Simulation summary

formula & space group & system & functional & remark & result & measured \\
\hline
YAlO3 & R-3c & - & DFT (r2SCAN) & - & computed minimum direct band gap 5.720 eV & - \\
ZnCuSTe & #160 & Sb dopant on a Zn site (Sb$_{Zn}$), x_Sb = 14.3% & DFT (r2SCAN) & - & DOS within ~0.4 eV of E$_{F}$ 0.392 states/eV per atom & - \\
Sn$_{3}$Si$_{5}$C$_{4}$Ge$_{4}$ & #156 & neutral Ge vacancy (V$_{Ge}$) (site 4 of 4), 48-atom simulation cell & DFT (r2SCAN) & - & mean radial displacement of the defect's first coordination shell (positive outward) -0.332 Å; largest host-atom relaxation distance 0.362 Å & - \\
In$_{2}$FeS$_{4}$ & #141 & Au dopant on a Fe site (Au$_{Fe}$), 1 out of 4 & rSCAN & doubtful: it includes the strain energy of another functional's geometry & energy of substitution 0.89 eV & - \\
In$_{2}$CdPdLi$_{4}$ & #160 & neutral Cd vacancy (V$_{Cd}$), 32-atom simulation cell & AM05 & - & DOS within ~0.4 eV of E$_{F}$ 0.332 states/eV per atom & - \\
CdZn4Se3Te2 & R3m & (11-20) surface, 6.2 Å film & DFT (PBEsol) & - & computed minimum direct band gap 1.759 eV & - \\
ordered In0.5Ga0.25Al0.25As & Cm & (010) face, slab thickness = 10.4 Å & DFT (PBE) & - & computed minimum direct band gap 0.982 eV & - \\
Ge$_{2}$Sb$_{4}$SeTe$_{7}$ & #8 & - & DFT (LDA) & - & formation energy from the elements -0.10 eV per atom & - \\
Li2TaNbO6 & R3 & Ni substituting for Li (site 1 of 2), 1 in 8 & DFT (PBE) & - & total magnetization of the cell 1 μ_B; largest single-site spin moment (m$_{max}$) 1.127 μ_B & - \\
GeBiSbTe4 & R3m & neutral tellurium antisite on the germanium site, supercell size: 28 atoms & rVV10 & - & mean radial displacement of the defect's first coordination shell (positive outward) 0.334 Å; largest host-atom relaxation distance 0.377 Å & - \\
InAgAu$_{3}$(11$\bar{2}$0) surface & #156 & 9.2 Å slab & DFT (LDA) & doubtful: it includes the strain energy of another functional's geometry & surface energy per unit area 1.07 J m-2 & - \\
4H-SnSe2 & P63mc & sheet, 2 layers & RPBE+D3 & - & ionization potential 5.93 eV & - \\
SnHgSe2 & Cm & sheet, 4 layers & PBE+D3(BJ) & - & ionization potential 5.41 eV & - \\
β-Lu$_{2}$Si$_{2}$O$_{7}$ & - & - & DFT (PBE) & - & average volume per atom 12.7 Å3/atom & volume = 12.51 Å³/atom (293 K, diffraction) \\
VCo2Sn & Fm-3m & - & MACE-MPA-0 (machine-learned potential) & - & average volume per atom 13.4 Å3/atom & volume = 13.37 Å³/atom (diffraction) \\
trigonal SrGe$_{2}$(11$\bar{2}$0) surface & - & 4.1 Å slab & DFT (PBEsol) & - & WF 3.69 eV & - \\
parascandolaite (MgKF$_{3}$) & - & neutral F vacancy (V$_{F}$), 40-atom simulation cell & DFT (PBEsol) & - & mean radial displacement of the defect's first coordination shell (positive outward) 0.008 Å; largest host-atom relaxation distance 0.037 Å & - \\
Ti2PtNiSi2 & Pmn21 & Pd substituting for Pt, 1 in 4 & PET-MAD-S 1.6 (machine-learned potential) & - & energy of substitution 0.67 eV & - \\
NiCoSi$_{2}$(001) surface & #4 & 8.8 Å slab & DFT (PBEsol) & - & average distance from each atom to its closest neighbor 2.290 Å; distance between the top and bottom atomic planes of the slab 7.361 Å; shortest interatomic distance 2.264 Å & - \\
ordered Mg$_{0.25}$Zn$_{0.75}$O & #156 & N dopant on an O site (N$_{O}$) (site 4 of 4), 1 out of 16 & DFT (r2SCAN) & - & total magnetization of the cell 1 μ_B; largest single-site spin moment (m$_{max}$) 0.422 μ_B & - \\
GeSSe & #156 & neutral S vacancy (V$_{S}$) (site 2 of 2), 24-atom simulation cell & PBE+D3(BJ) & - & DOS within ~0.4 eV of E$_{F}$ 0.223 states/eV per atom & - \\
rhombohedral BiFeO3 & R3c & Co substituting for Fe, 1 in 6 & vdW-DF-cx & - & total magnetization of the cell 1 μ_B; largest single-site spin moment (m$_{max}$) 3.722 μ_B & - \\
ZrCo$_{2}$Si$_{2}$(100) surface & #139 & 3.7 Å slab & vdW-DF-cx & - & computed electronic band gap 0.00 eV & - \\
B2NP & R3m & (11-20) surface, 7.2 Å film & DFT (PBEsol) & - & surface energy per unit area 0.72 J m-2 & - \\
diamond (C) & - & - & DFT (PBE) & - & average volume per atom 5.7 Å3/atom & volume = 5.67 Å³/atom (293 K, diffraction) \\
Hf3Zr2N5 & Immm & neutral N vacancy (site 2 of 3), 30-atom cell & rSCAN & - & DOS within ~0.4 eV of E$_{F}$ 0.294 states/eV per atom & - \\
WGeSi(010) surface & #63 & 4.0 Å slab & DFT (PBE) & - & average distance from each atom to its closest neighbor 2.516 Å; distance between the top and bottom atomic planes of the slab 3.401 Å; shortest interatomic distance 2.439 Å & - \\
Ni$_{3}$Co$_{6}$V$_{2}$Ta & #166 & - & SevenNet-0 (machine-learned potential) & - & arithmetic mean of the Voigt and Reuss shear moduli 61.88 GPa; Hill-averaged Young's modulus 169.9 GPa; single-crystal elastic constant C11 317.9 GPa; single-crystal elastic constant C12 206.8 GPa; single-crystal elastic constant C13 147.3 GPa; single-crystal elastic constant C33 359.7 GPa & - \\
Ti$_{3}$AgCuTeP$_{6}$O$_{24}$ & #146 & - & DFT (r2SCAN) & - & formation energy from the elements -2.33 eV per atom & - \\
ordered Zr$_{0.5}$Ti$_{0.5}$Si$_{2}$(010) surface & #38 & 3.6 Å slab & DFT (PBEsol) & - & DOS within ~0.2 eV of E$_{F}$ 0.945 states/eV per atom & - \\
CuPt-ordered In$_{0.5}$Ga$_{0.5}$As & - & Cd dopant on a Ga site (Cd$_{Ga}$), 1 out of 7 & MACE-MPA-0 (machine-learned potential) & - & energy of substitution 0.16 eV & - \\
Nb$_{2}$TaC$_{3}$(10$\bar{1}$0) surface & #164 & 8.2 Å slab & DFT (PBEsol) & - & surface energy per unit area 3.49 J m-2 & - \\